Simulation summary

| Compound | Symmetry | Case | Functional | Atomic volume [Å³ per atom] | observed |
|---|---|---|---|---|---|
| InCl (indium monochloride) | Pm-3m, No. 221 | - | DFT-PBEsol | 25.7 | InCl (P213): volume = 29.56 Å³/atom (diffraction) |
| CuAu-I-type GaAs0.5Sb0.5 | - | - | TPSS | 26.3 | - |
| WC-type vanadium mononitride | P-6m2, No. 187 | - | DFT-PBE | 8.6 | VN (Fm-3m): volume = 8.79 Å³/atom (diffraction) |
| Ba2BiNbO6 | P4/mmm, No. 123 | - | DFT-PBE | 16.2 | - |
| NaAgClBr | R3m | -0.75% biaxial strain in the (0001) plane | DFT-PBEsol | 22.6 | - |
| InCu3O2 | Cmme | - | SevenNet-0 (machine-learned potential) | 15.5 | - |
| Co4NiSi10 | Immm | -0.8% biaxial strain in the (001) plane | DFT (r2SCAN) | 12.4 | - |
| BN (boron nitride) | Fmm2, No. 42 | -3.6% equibiaxial strain in (010) | DFT (LDA) | 8.1 | unstrained BN (F-43m): volume = 5.91 Å³/atom (diffraction) |
| VW4N5 | P-6m2 | -0.75% biaxial strain in the (0001) plane | DFT-PBE | 10.0 | - |
| ordered Mg0.5Cd0.25Zn0.25Se | Pm, No. 6 | uniaxially strained by -1% along [100] | PET-MAD-S 1.6 (machine-learned potential) | 25.9 | - |
| TiNbCN | Cm | - | SCAN | 10.5 | - |
| Li2CuAlAs2 | R3m, No. 160 | external pressure of 10 GPa | vdW-DF-cx | 15.2 | - |
| CoNi2Cu | P3m1, No. 156 | - | EAM (force field) | 11.3 | - |
| caesium silver indium chloride double perovskite | - | - | DFT (r2SCAN) | 29.1 | volume = 28.68 Å³/atom (213 K, diffraction) |
| MgGeN2 (magnesium germanium nitride) | P3m1, No. 156 | - | MS2 | 12.0 | - |
| Pt2Cu3Al3 | P-6m2 | - | EAM (force field) | 14.4 | - |
| RuNiGe4 | R-3m, No. 166 | +1% equibiaxial strain in (10-10) | DFT-PBEsol | 16.0 | - |
| CaLaSn6 | P4/mmm, No. 123 | -1% equibiaxial strain in (110) | PET-OMAD-S (machine-learned potential) | 25.9 | - |
| CoNi3Cu2Sn2 | Pm, No. 6 | +0.8% equibiaxial strain in (010) | MACE-MPA-0 (machine-learned potential) | 13.4 | - |
| ordered Cd0.5Hg0.5Se0.5Te0.5 | Pmm2, No. 25 | - | DFT-PBE | 33.2 | - |
| ε-Ti2N | P42/mnm | - | DFT-PBE | 12.4 | volume = 12.37 Å³/atom (diffraction) |
| YSc2InN4 | P4mm, No. 99 | -0.75% equibiaxial strain in (001) | PET-MAD-S 1.6 (machine-learned potential) | 12.5 | - |
| ordered Sn0.8Ge0.2Se2 | P-3m1, No. 164 | uniaxially strained by -1.2% along [1-100] | PBE+D3(BJ) | 24.7 | - |
| ordered Hf0.25Zr0.375Ti0.375N | P2/m, No. 10 | -4.5% equibiaxial strain in (001) | SevenNet-l3i5 (machine-learned potential) | 10.5 | - |